Task: estimate the DFT-r2SCAN result for Ga3AsP2O12 (space group C2) (-0.8% biaxial strain in the (100) plane).
Answer: lattice constant a 8.688 Å, lattice constant b 4.857 Å, lattice constant c 11.11 Å, density 3.812 g/cm³, mean distance to the nearest neighbour 1.622 Å and shortest distance from O to its first shell of neighbours 1.530 Å

Task: estimate the DFT-PBEsol result for ScCdInO4 (space group R3m) (-2% biaxial strain in the (11-20) plane).
Answer: lattice constant a 3.463 Å, lattice constant c 26.79 Å, density 5.887 g/cm³, mean distance to the nearest neighbour 2.095 Å, shortest distance from O to its first shell of neighbours 2.042 Å and longest distance from O to its first shell of neighbours 2.293 Å

Task: estimate the DFT-r2SCAN result for BaAl4 (space group I4/mmm) (at 4 GPa).
Answer: lattice constant a 4.458 Å, lattice constant c 11.12 Å, density 3.686 g/cm³, mean distance to the nearest neighbour 2.804 Å, shortest distance from Ba to its first shell of neighbours 3.417 Å and longest distance from Ba to its first shell of neighbours 3.563 Å
In the lab, BaAl4 (I4/mmm) at ambient pressure shows a density of 3.54 g/cm³ (X-ray density). In the lab, BaAl4 (body-centred tetragonal, I4/mmm) at ambient pressure shows a = 4.54, c = 11.16 Å.

Q: What does PBE+D3(BJ) give for Mo4SSe4Te3 (space group P3m1) (+3% biaxial strain in the (0001) plane)?
A: The lattice constant a is 3.442 Å, the lattice constant c is 25.70 Å, the density is 7.021 g/cm³, the mean distance to the nearest neighbour is 2.579 Å, the shortest distance from S to its first shell of neighbours is 2.452 Å and the longest distance from S to its first shell of neighbours is 2.452 Å.

Q: What does DFT-PBE give for MgZn4O5 (space group R3m) (-1.5% biaxial strain in the (0001) plane)?
A: The lattice constant a is 3.223 Å, the lattice constant c is 40.42 Å, the density is 5.013 g/cm³, the mean distance to the nearest neighbour is 1.987 Å, the shortest distance from Mg to its first shell of neighbours is 1.970 Å and the longest distance from Mg to its first shell of neighbours is 1.984 Å.

Task: estimate the DFT-PBEsol result for beta-SnF2 (remark: doubtful).
Answer: lattice constant a 4.801 Å
Measurements on it find a = 4.989, b = 5.139, c = 8.478 Å (powder, diffraction, on the paper's own axes).

Q: What does DFT-PBEsol give for alpha-Zr (space group P63/mmc)?
A: The lattice constant a is 3.185 Å, the lattice constant c is 5.119 Å, the density is 6.737 g/cm³, the mean distance to the nearest neighbour is 3.152 Å, the shortest distance from Zr to its first shell of neighbours is 3.152 Å and the longest distance from Zr to its first shell of neighbours is 3.185 Å.
Experiment gives it a = 3.23, c = 5.14 Å (hcp, 298 K) and a density of 6.5 g/cm³ (343 K).

Task: estimate the rev-vdW-DF2 result for Ge2Ga2Te5 (space group P-3m1) (-0.8% biaxial strain in the (0001) plane).
Answer: lattice constant a 4.098 Å, lattice constant c 16.66 Å, density 6.326 g/cm³, mean distance to the nearest neighbour 2.834 Å, shortest distance from Ge to its first shell of neighbours 2.896 Å and longest distance from Ge to its first shell of neighbours 2.969 Å

Task: estimate the DFT-PBE result for Co (space group Fm-3m).
Answer: lattice constant a 3.528 Å, density 8.911 g/cm³ and mean distance to the nearest neighbour 2.495 Å
In experiments on Co (Fm-3m), a = 3.544 Å (β, face-centered cubic, powder, 291 K, annealed at 793-823 K and quenched, X-ray diffraction) and the density is 8.7 g/cm³ (β, 293 K).

Q: What does DFT-PBEsol give for Zr3Ti4N7 (space group C2/m)?
A: The lattice constant a is 10.25 Å, the lattice constant b is 3.088 Å, the lattice constant c is 9.285 Å, the density is 6.398 g/cm³, the mean distance to the nearest neighbour is 2.137 Å and the β of the conventional cell is 95.78 °.

Q: What does DFT-PBE give for TeMoO6 (space group Pmm2)?
A: The lattice constant a is 3.808 Å, the lattice constant b is 7.605 Å, the lattice constant c is 3.888 Å, the density is 4.713 g/cm³ and the mean distance to the nearest neighbour is 1.865 Å.

Task: estimate the DFT-PBEsol result for Ta2VO6 (space group P4_2/mnm) (spins alternating (001) planes).
Answer: lattice constant a 4.767 Å, lattice constant c 8.952 Å, density 8.308 g/cm³ and mean distance to the nearest neighbour 1.998 Å
In the lab, Ta2VO6 (trirutile, P42/mnm) shows a = 4.758, c = 9.159 Å.

Task: estimate the DFT-PBE result for Fe2Co2PtNi (space group Amm2).
Answer: lattice constant a 2.887 Å, lattice constant b 5.652 Å, lattice constant c 17.89 Å, density 11.00 g/cm³, mean distance to the nearest neighbour 2.455 Å and shortest distance from Pt to its first shell of neighbours 2.653 Å

Task: estimate the DFT-PBE result for Rb2IrF6 (space group P-3m1).
Answer: lattice constant a 6.086 Å, lattice constant c 4.971 Å, density 4.968 g/cm³ and mean distance to the nearest neighbour 2.211 Å
In experiments on Rb2IrF6 (P-3m1), a = 5.97, c = 4.79 Å (hexagonal, X-ray powder diffraction).

Q: What does DFT-PBE give for AgBiV4O12 (space group P-1)?
A: The lattice constant a is 5.671 Å, the lattice constant b is 7.287 Å, the lattice constant c is 7.311 Å, the density is 4.196 g/cm³ and the mean distance to the nearest neighbour is 1.792 Å.

Task: estimate the DFT-PBE result for RuCo3Si4 (space group R3) (-2% biaxial strain in the (0001) plane).
Answer: lattice constant a 6.254 Å, lattice constant c 8.000 Å, density 7.173 g/cm³, mean distance to the nearest neighbour 2.312 Å, shortest distance from Co to its first shell of neighbours 2.303 Å and longest distance from Co to its first shell of neighbours 2.858 Å

Task: estimate the r2SCAN+D3(BJ) result for MoReS2Se2 (space group P-6m2) (-0.5% biaxial strain in the (0001) plane).
Answer: lattice constant a 3.180 Å, lattice constant c 12.75 Å, density 7.502 g/cm³, mean distance to the nearest neighbour 2.462 Å, shortest distance from S to its first shell of neighbours 2.405 Å and longest distance from S to its first shell of neighbours 2.405 Å

Q: What does DFT-r2SCAN give for Pb2TiHfO6 (space group P4/mmm)?
A: The lattice constant a is 4.049 Å, the lattice constant c is 8.017 Å, the density is 9.310 g/cm³, the mean distance to the nearest neighbour is 2.145 Å, the shortest distance from O to its first shell of neighbours is 1.921 Å and the longest distance from O to its first shell of neighbours is 2.088 Å.

Q: What does DFT-PBEsol give for YInGa2O6 (space group P-3m1) (+1.5% biaxial strain in the (0001) plane)?
A: The lattice constant a is 3.466 Å, the lattice constant c is 11.62 Å, the density is 6.033 g/cm³, the mean distance to the nearest neighbour is 1.990 Å, the shortest distance from Ga to its first shell of neighbours is 1.897 Å and the longest distance from Ga to its first shell of neighbours is 2.001 Å.

Q: What does DFT-PBEsol give for CoPdNi2Ge4 (space group Pm)?
A: The lattice constant a is 5.420 Å, the lattice constant b is 3.409 Å, the lattice constant c is 5.921 Å, the density is 8.701 g/cm³, the mean distance to the nearest neighbour is 2.350 Å and the β of the conventional cell is 90.44 °.

Q: What does r2SCAN+rVV10 give for graphite (C) (space group P63/mmc)?
A: The lattice constant a is 2.457 Å, the lattice constant c is 6.671 Å, the density is 2.287 g/cm³, the mean distance to the nearest neighbour is 1.419 Å, the shortest distance from C to its first shell of neighbours is 1.419 Å and the longest distance from C to its first shell of neighbours is 1.419 Å.
Experiment gives it a = 2.456, c = 6.706 Å (graphite) and a density of 2.25 g/cm³ (hexagonal, 293 K).

Q: What does DFT-PBE give for Fe2Co3Ni3 (space group P-4m2) (-2% biaxial strain in the (001) plane)?
A: The lattice constant a is 3.488 Å, the lattice constant c is 7.157 Å, the density is 8.859 g/cm³, the mean distance to the nearest neighbour is 2.466 Å, the shortest distance from Ni to its first shell of neighbours is 2.466 Å and the longest distance from Ni to its first shell of neighbours is 2.506 Å.

Q: What does DFT-PBE give for LuTaO4 (space group P2/c) (-1.5% biaxial strain in the (001) plane)?
A: The lattice constant a is 4.931 Å, the lattice constant b is 5.669 Å, the lattice constant c is 5.303 Å, the density is 9.431 g/cm³, the mean distance to the nearest neighbour is 1.977 Å and the shortest distance from Lu to its first shell of neighbours is 2.182 Å.
In the lab, LuTaO4 (M'-type fergusonite, P2/a, P2/c) shows a = 5.237, b = 5.424, c = 5.058 Å (ceramic, P2/a setting, powder XRD, on the paper's own axes). In the lab, unstrained LuTaO4 (phase not stated) shows a density of 9.75 g/cm³.

Task: estimate the DFT-PBE result for ScBN2 (space group Cm) (-2% biaxial strain in the (001) plane).
Answer: lattice constant a 14.59 Å, lattice constant b 2.820 Å, lattice constant c 5.817 Å, density 3.642 g/cm³, mean distance to the nearest neighbour 1.710 Å and shortest distance from B to its first shell of neighbours 1.426 Å